Computed values

Formula & Symmetry & System & observed & Method & Result \\
\hline
Ti3Se5 & P-1 & neutral Se vacancy (site 4 of 5), 32-atom cell & - & hybrid DFT (HSE06) & average DOS within approximately ±0.4 eV of the Fermi level 0.454 states/eV per atom \\
AgSnCrSe3 & Cmcm & - & - & DFT (r2SCAN) & average DOS within approximately ±0.4 eV of the Fermi level 0.198 states/eV per atom; highest spin moment of any atom 3.076 Bohr magnetons \\
SnGeSi & P-3m1 & Si_Sn^{×} defect, periodic cell with 24 atoms & - & DFT (r2SCAN) & average DOS within approximately ±0.4 eV of the Fermi level 0.162 states/eV per atom \\
La2Au3 & I4/mmm & - & - & BLYP & average DOS within approximately ±0.4 eV of the Fermi level 0.651 states/eV per atom \\
L10 CoPt & - & - & ordered moment 1.7 μB (for Co, on a powder) & DFT (r2SCAN) & average DOS within approximately ±0.4 eV of the Fermi level 0.831 states/eV per atom; DOS spin polarization near EF -64.53 %; highest spin moment of any atom 2.118 Bohr magnetons \\
YNb3Fe8 & P3m1 & - & - & r²SCAN+rVV10 & average DOS within approximately ±0.4 eV of the Fermi level 0.779 states/eV per atom; DOS spin polarization near EF 19.19 %; highest spin moment of any atom 2.659 Bohr magnetons \\
BaAuGe & P63/mmc & - & - & DFT-PBEsol & average DOS within approximately ±0.4 eV of the Fermi level 0.726 states/eV per atom \\
W4CoCuAl10 & P4/mmm & - & - & vdW-DF-cx & average DOS within approximately ±0.4 eV of the Fermi level 0.353 states/eV per atom; DOS spin polarization near EF -36.08 %; highest spin moment of any atom 1.189 Bohr magnetons \\
4Hb-TaS2 & P63/mmc & Na substituting for Ta (site 2 of 2), 1 in 12 & - & BEEF-vdW & average DOS within approximately ±0.4 eV of the Fermi level 0.519 states/eV per atom \\
SrAg3Ga & I4mm & - & - & DFT (LDA) & average DOS within approximately ±0.4 eV of the Fermi level 0.435 states/eV per atom \\
TiTa2VSi8 & C2 & Va_Si^{×} defect (next to 2 Si, 4 Ta and 2 Ti), periodic cell with 36 atoms & - & r²SCAN+rVV10 & average DOS within approximately ±0.4 eV of the Fermi level 0.380 states/eV per atom \\
AgCuSnTe3 & P21/m & - & - & DFT (r2SCAN) & average DOS within approximately ±0.4 eV of the Fermi level 0.473 states/eV per atom \\
SrMg2Rh2 & I4/mmm & Li substituting for Mg, 1 in 10 & - & r²SCAN+rVV10 & average DOS within approximately ±0.4 eV of the Fermi level 0.581 states/eV per atom \\
La8Ru3Pt2 & P-1 & Pt_La^{×} defect (site 2 of 4), periodic cell with 26 atoms & - & r²SCAN+SOC & average DOS within approximately ±0.4 eV of the Fermi level 0.620 states/eV per atom \\
Ta2GaC MAX phase & - & O_C defect, on 1 of 8 sublattice sites & - & DFT-PBEsol & average DOS within approximately ±0.4 eV of the Fermi level 0.383 states/eV per atom \\
Ru2CoCu4Al & R3m & - & - & DFT-PBEsol & average DOS within approximately ±0.4 eV of the Fermi level 0.783 states/eV per atom; DOS spin polarization near EF -14.64 %; highest spin moment of any atom 1.589 Bohr magnetons \\
1T-ZrTe2 & P-3m1 & Ba_Zr defect, on 1 of 9 sublattice sites & - & vdW-DF-cx & average DOS within approximately ±0.4 eV of the Fermi level 0.354 states/eV per atom \\
Pt3AgCu8 & C2/m & - & - & r²SCAN+rVV10 & average DOS within approximately ±0.4 eV of the Fermi level 0.394 states/eV per atom \\
Ta4MoSSe9 & Cm & As_Se defect (site 9 of 9), on 1 of 27 sublattice sites & - & optB88-vdW & average DOS within approximately ±0.4 eV of the Fermi level 0.627 states/eV per atom \\
CaScZn4 & F-43m & Zr_Sc defect, on 1 of 4 sublattice sites & - & DFT (LDA) & average DOS within approximately ±0.4 eV of the Fermi level 0.628 states/eV per atom \\
MgLa2Ir3Ge4 & P-4m2 & Cd_Mg defect, on 1 of 4 sublattice sites & - & DFT (r2SCAN) & average DOS within approximately ±0.4 eV of the Fermi level 0.553 states/eV per atom \\
Ni6CuAl5 & Immm & Fe substituting for Ni (next to 6 Al, 2 Cu and 6 Ni), 8.33% Fe & - & HISS & average DOS within approximately ±0.4 eV of the Fermi level 0.238 states/eV per atom; DOS spin polarization near EF -4.61 %; net magnetic moment of the simulation cell (spin only) 5.132 Bohr magnetons; highest spin moment of any atom 2.618 Bohr magnetons \\
Hf2RuGe2 & P4/mbm & Vac_Hf^{×} defect, periodic cell with 30 atoms & - & hybrid DFT (HSE06) & average DOS within approximately ±0.4 eV of the Fermi level 0.361 states/eV per atom \\
Y2RuCoSi2 & P-4m2 & Si_Co^{×} defect, periodic cell with 24 atoms & - & WC & average DOS within approximately ±0.4 eV of the Fermi level 0.674 states/eV per atom \\